| crystal | symmetry | system | measured | theory | remark | result |
|---|---|---|---|---|---|---|
| trigonal K₂Fr₄ICl₅ | P3̄m1 | P = 4 GPa | - | HSE | - | V/N 35.8 Å3/atom |
| rhombohedral Mg₄Ir₃ | R3̄m | - | - | HSE | doubtful: it relaxed to a cell whose proportions differ from the given one's by over 8% | formation energy per atom -0.18 eV atom⁻¹ |
| chalcopyrite copper aluminum diselenide | - | +0.5% strain applied along the [001] axis | - | r²SCAN | - | harmonic mean of the directional hole effective masses 0.491 mₑ; strain energy 0.083 meV per atom; uniaxial stress (tension positive) 0.277 GPa |
| orthorhombic VZrHf₂N₄ | Pmmm | P = 3 GPa | - | HISS | - | calculated bandgap energy 0.00 eV |
| tetragonal RuRh₆Cr | P4/mmm | - | - | WC | - | magnetic moment 0.21 μ_B/atom |
| tetragonal AlPt₇Ge₂ | I4/mmm | - | - | r2SCAN+rVV10 | doubtful: it includes the strain energy of another functional's geometry | formation energy per atom -0.54 eV atom⁻¹ |
| tetragonal SnCs₂ClBr₅ | I4mm | - | - | r²SCAN | - | V/N 36.0 Å3/atom |
| tetragonal Al₂GaIn₂As₅ | I4̄m2 | - | - | optB88-vdW | doubtful: the gap is so narrow that the bands may be inverted | m_e* 0.02 mₑ |
| SnGeTe3 | P-31m | -1% biaxial strain in the (0001) plane | - | HSE | - | calculated bandgap energy 0.00 eV |
| cubic GaNiAgSc | F4̄3m | - | - | GGA-PBEsol | - | average DOS within approximately ±0.2 eV of the Fermi level 0.588 states/eV per atom; ⟨v_F⟩ 4.413 10⁵ m/s; structural energy difference relative to the P63mc form 46.60 meV per atom |
| orthorhombic Al₃Ga₄N₂As₅ | Imm2 | - | - | r²SCAN | doubtful: the gap is so narrow that the bands may be inverted | m_e* 0.07 mₑ |
| hexagonal Sn₄C₂TeSe | P6̄m2 | - | - | DFT-LDA | - | V/N 19.4 Å3/atom |
| AlB4N5 | I-4 | +3% uniaxial strain along [001], other dimensions held | - | GGA-PBEsol | - | harmonic mean of the directional hole effective masses 0.600 mₑ; strain energy 11.01 meV per atom; uniaxial stress (tension positive) 17.86 GPa |
| cubic NiLuLiSi | F4̄3m | - | - | B3LYP | - | wavenumber of the lowest-lying optical phonon at the Brillouin zone centre (negative if imaginary) 161.0 cm^-1 |
| orthorhombic Al₅N₃PAs | Imm2 | biaxially strained by -0.5% in the (010) plane | - | OFR2 | - | average DOS within approximately ±0.2 eV of the Fermi level 0.031 states/eV per atom |
| monoclinic SnMgP₂O₈ | C2/m | - | - | GGA-PBEsol | - | calculated direct band gap 2.973 eV |
| CuAu-type silver indium sulfide | - | - | - | r²SCAN | - | total-energy difference E − E(ordered Pmn21) -72.32 meV per atom |
| BaPd2Sb2 | I4/mmm | +2.4% uniaxial strain along [100] | - | r²SCAN | - | V/N 25.2 Å3/atom |
| rhombohedral VO (vanadium monoxide) | R3̄m | initial space group C2/m | VO (Fm-3m): volume = 8.74 Å³/atom (diffraction) | GGA-PBEsol | - | V/N 8.6 Å3/atom |
| rhombohedral Hg₂Zn₂SSe₃ | R3m | - | - | EV93 | - | harmonic mean of the directional hole effective masses 0.174 mₑ |
| tetragonal ordered GaAs₀.₂Sb₀.₈ | I4̄ | biaxially strained by +1.5% in the (110) plane | unstrained GaAs0.2Sb0.8 (alloy, F-43m): band gap = 0.68 eV (polycrystal, 300 K, optical) | DFT-LDA | - | calculated bandgap energy 0.00 eV |
| hexagonal Pt₂Si₃ | P6₃/mmc | - | - | r2SCAN-L | - | average DOS within approximately ±0.2 eV of the Fermi level 0.300 states/eV per atom |
| rhombohedral Pb₇STe₆ | R3̄m | - | - | HSE | - | calculated direct band gap 1.070 eV |
| tetragonal Mn₆C₂O | P4₂/mnm | - | - | GGA-PBEsol | - | V/N 9.8 Å3/atom |
| trigonal Ce₂O₃ (cerium(III) oxide) | P3̄m1 | - | - | GGA-PBEsol | - | magnetic moment 0.40 μ_B/atom |
| trigonal HgPbSe₂ | P3̄m1 | - | - | GGA-PBEsol | - | formation energy per atom -0.29 eV atom⁻¹ |
| cubic SnInCu | F4̄3m | - | - | PET-OMat-S (machine-learned potential) | - | formation energy per atom -0.01 eV atom⁻¹ |
| orthorhombic Ni₃Pd₂Rh₃Fe₈ | Amm2 | - | - | r²SCAN | doubtful: it relaxed to a cell whose proportions differ from the given one's by over 8% | magnetic moment 1.92 μ_B/atom |
| Hf3In2 | R-3m | at 2 GPa | - | AM05 | - | average DOS within approximately ±0.2 eV of the Fermi level 0.939 states/eV per atom |
| orthorhombic CrVAs₂ | Pmc2₁ | - | - | r²SCAN | - | average DOS within approximately ±0.2 eV of the Fermi level 0.754 states/eV per atom; G_Hill 96.91 GPa; Young's modulus E in the Hill approximation 240.9 GPa; Hill-averaged Poisson ratio 0.243; longitudinal wave velocity of the polycrystalline aggregate 6.286 km/s; polycrystalline shear wave velocity 3.662 km/s |
| orthorhombic Mo₅V | Cmmm | - | - | r²SCAN | - | average DOS within approximately ±0.2 eV of the Fermi level 0.501 states/eV per atom; G_Hill 118.2 GPa; Young's modulus E in the Hill approximation 308.1 GPa; Hill-averaged Poisson ratio 0.304; longitudinal wave velocity of the polycrystalline aggregate 6.590 km/s; polycrystalline shear wave velocity 3.499 km/s |
| rhombohedral BiAg₃Rb₂KSb | R3m | - | - | PET-OMat-S (machine-learned potential) | - | wavenumber of the lowest-lying optical phonon at the Brillouin zone centre (negative if imaginary) 36.48 cm^-1 |